Calculated properties

Crystal	Space group	Case	Method	Remark	Result	measured
Fe4Co3	R3	-	MEAM (force field)	-	elastic constant C$_{44}$ 55.15 GPa; VRH Poisson's ratio 0.365; polycrystalline longitudinal sound velocity 5.927 km s⁻¹; polycrystalline transverse sound velocity 2.732 km s⁻¹; θ$_{D}$ from elastic constants 405.6 K	-
tetragonal Li$_{3}$Br$_{2}$I	I4/mmm, No. 139	-	MACE-MPA-0 (machine-learned potential)	-	elastic constant C$_{44}$ 17.60 GPa	-
In2GaN3	P3m1	-	GGA-PBEsol	-	elastic constant C$_{44}$ 51.83 GPa; VRH Poisson's ratio 0.317; H$_{V}$ (empirical estimate) 9.249 GPa; polycrystalline longitudinal sound velocity 5.838 km s⁻¹; polycrystalline transverse sound velocity 3.024 km s⁻¹; θ$_{D}$ from elastic constants 417.1 K	-
trigonal MgCoO$_{2}$	P3m1, No. 156	-	rigid-ion Morse (force field)	-	elastic constant C$_{44}$ 39.94 GPa; VRH Poisson's ratio 0.377; polycrystalline longitudinal sound velocity 6.329 km s⁻¹; polycrystalline transverse sound velocity 2.811 km s⁻¹; θ$_{D}$ from elastic constants 412.3 K	-
cubic HfO$_{2}$	-	-	LDA	-	elastic constant C$_{44}$ 77.03 GPa; VRH Poisson's ratio 0.310; polycrystalline longitudinal sound velocity 6.381 km s⁻¹; polycrystalline transverse sound velocity 3.346 km s⁻¹; θ$_{D}$ from elastic constants 510.6 K	HfO2 (P21/c): Debye temperature 484 K (polycrystal, from elastic constants, from sonic-resonance elastic moduli); HfO2 (phase not stated): Poisson's ratio 0.2
trigonal PbSi$_{2}$C$_{3}$	P3m1, No. 156	-	MACE-MPA-0 (machine-learned potential)	-	elastic constant C$_{44}$ 69.74 GPa	-
chalcopyrite CdSnP$_{2}$	I$\bar{4}$2d, No. 122	at the lattice parameters of CdSnAs$_{2}$	PET-OMAD-S (machine-learned potential)	-	elastic constant C$_{44}$ 36.80 GPa; VRH Poisson's ratio 0.195; polycrystalline longitudinal sound velocity 4.188 km s⁻¹; polycrystalline transverse sound velocity 2.579 km s⁻¹; θ$_{D}$ from elastic constants 279.0 K	unstrained CdSnP2 (chalcopyrite, I-42d): Debye temperature 264 K
trigonal Sn$_{2}$SiGe$_{3}$	P3m1, No. 156	-	GFN1-xTB (tight binding)	-	elastic constant C$_{44}$ 19.13 GPa; VRH Poisson's ratio 0.372; H$_{V}$ (empirical estimate) 2.716 GPa; polycrystalline longitudinal sound velocity 4.182 km s⁻¹; polycrystalline transverse sound velocity 1.888 km s⁻¹; θ$_{D}$ from elastic constants 212.6 K	-
SnN	Fm-3m	-	GGA-PBE	-	elastic constant C$_{44}$ 58.20 GPa; VRH Poisson's ratio 0.309; polycrystalline longitudinal sound velocity 5.208 km s⁻¹; polycrystalline transverse sound velocity 2.739 km s⁻¹; θ$_{D}$ from elastic constants 369.0 K	-
trigonal In$_{2}$Ga$_{3}$AlAs$_{6}$	P3m1, No. 156	-	SevenNet-l3i5 (machine-learned potential)	-	elastic constant C$_{44}$ 24.56 GPa; VRH Poisson's ratio 0.289; H$_{V}$ (empirical estimate) 4.112 GPa; polycrystalline longitudinal sound velocity 4.316 km s⁻¹; polycrystalline transverse sound velocity 2.352 km s⁻¹; θ$_{D}$ from elastic constants 264.6 K	-
cubic Fe	Fm$\bar{3}$m, No. 225	-	GGA-PBEsol	doubtful	elastic constant C$_{44}$ 269.8 GPa; VRH Poisson's ratio 0.248; polycrystalline longitudinal sound velocity 7.799 km s⁻¹; polycrystalline transverse sound velocity 4.513 km s⁻¹; θ$_{D}$ from elastic constants 696.0 K	Fe (Im-3m): Poisson's ratio 0.288 (polycrystal, 300 K, Voigt-Reuss-Hill average of single-crystal data), longitudinal speed of sound 5950 m/s (298 K, electrolytic iron), transverse speed of sound 3.22 km/s (soft iron), Debye temperature 470 K (compiled low-temperature limit)
cubic Fe$_{3}$Si	Pm$\bar{3}$m, No. 221	-	GGA-PBEsol	doubtful	elastic constant C$_{44}$ 132.1 GPa; VRH Poisson's ratio 0.357	-